DFT results

Within DFT-PBE, zirconium silicate (P2, No. 3) is found to have a calculated electronic band gap of 4.91 eV. When ZrSiO4 (phase not stated) is measured, the band gap is 6.5 eV. CaGaSiH (P3m1, No. 156) was studied in GW (G0W0@PBE), where its calculated electronic band gap equals 0.83 eV. Within PBE0, InB$_3$N$_4$ (P$\bar{4}$3m, No. 215) is found to have a calculated electronic band gap of 5.44 eV. Co$_4$Al$_3$Si (R3, No. 146) (ε$_{biax}$ = +0.8% in the (0001) plane) was studied in DFT-PBEsol, where its calculated electronic band gap equals 0.00 eV. 3R-molybdenum disulfide (P = 6 GPa) was studied in GFN1-xTB (tight binding), where its calculated electronic band gap equals 1.28 eV. Within DFT-HSE06, CsRbSnI$_6$ (F$\bar{4}$3m, No. 216) is found to have a calculated electronic band gap of 0.97 eV. A sheet of ScBCO (on the lattice of InBCO) was studied in HSE03, where its calculated electronic band gap equals 0.99 eV. An isolated sheet of GeBiSbTe4 was studied in PBE0@PBE, where its calculated electronic band gap equals 1.29 eV. ordered Mg$_{0.5}$Cd$_{0.5}$Sn$_{0.5}$Ge$_{0.5}$O$_3$ (R3, No. 146) (+2% uniaxial deformation along [1$\bar{1}$00]) was studied in DFT-PBEsol, where its calculated electronic band gap equals 1.54 eV. BePdF$_6$ (R$\bar{3}$, No. 148) (ε$_{biax}$ = -3.6% in the (0001) plane) was studied in revPBE, where its calculated electronic band gap equals 1.60 eV. Within mBJ, Cd3Hg3S5Se (Cm) is found to have a calculated electronic band gap of 1.19 eV. ordered Cd$_{0.5}$Zn$_{0.5}$Se (P3m1, No. 156) was studied in HSE06@PBE, where its calculated electronic band gap equals 1.45 eV. Experiment gives Cd0.5Zn0.5Se (alloy, F-43m) a band gap of 2.1 eV (experimental value quoted from Adachi's 2009 compilation).